First-principles data

- trigonal GaIn₃Te₂SeS (P3m1), 1/1 SL: r2SCAN+D3(BJ) ρ 5.301 g cm⁻³, average nearest-neighbor distance 2.656 Å, cell length a 4.065 Å, cell parameter along the c axis 17.08 Å, average bond length from Se to its 3 closest atoms 2.564 Å, average bond length from S to its 3 closest atoms 2.575 Å
- 2H-WSe₂: GFN1-xTB (tight binding) modulus of rigidity (Hill average) 40.05 GPa, E_VRH 96.67 GPa, elastic modulus C11 183.2 GPa, elastic modulus C12 24.11 GPa, elastic modulus C13 11.90 GPa, elastic modulus C33 77.22 GPa [experiment: WSe2 (2H, P63/mmc): C33 = 52.1 GPa (few layers, 300 K, Raman spectroscopy with linear chain analysis); WSe2 (P63/mmc): Young's modulus = 258.6 GPa (monolayer)]
- PtClBr, two-dimensional structure, 2L, parallel orientation, Br eclipsing Br: LDA density of electronic states g(E) within roughly 0.2 eV on either side of the Fermi level 1.803 states/eV per atom
- NaLiTaNbO6 (R3), 2 + 2 superlattice: LDA (remark: doubtful) me* 1.12 m0
- hexagonal CoFe₂Mn (P-6m2): PBE (remark: doubtful) cell length a 2.485 Å, cell parameter along the c axis 7.992 Å, ρ 8.765 g cm⁻³, average nearest-neighbor distance 2.446 Å, average bond length from Mn to its 12 closest atoms 2.459 Å
- Sb2SeTe2, sheet, two layers, parallel, Te over Se: PBE+D3 (remark: doubtful) conduction band minimum below the vacuum level 4.93 eV
- GaTe, two-dimensional structure, bilayer, parallel stacking, Te over Ga: PBE+D3(BJ) (remark: doubtful) VBM depth below vacuum 4.87 eV
- 2H-InCuO₂: PBE cell length a 3.360 Å, cell parameter along the c axis 11.68 Å, ρ 6.117 g cm⁻³, average nearest-neighbor distance 1.942 Å, average bond length from In to its 6 closest atoms 2.215 Å
- HgAlGaS4 (P2), 2 + 2 superlattice: PBE theoretical VBM–CBM gap 1.98 eV
- monoclinic Zn₂Cu₂YCeP₄ (Pm), 1/1 SL: r²SCAN magnetic moment per atom 0.09 μ_B/atom
- rock-salt BaSe (Fm-3m): PBEsol volume 35.5 Å^3/atom [experiment: volume = 35.94 Å³/atom (diffraction)]
- ZrSeTe, two-dimensional structure, bilayer, one layer rotated by 180°, Te directly above Zr: HSEsol theoretical direct band gap 0.970 eV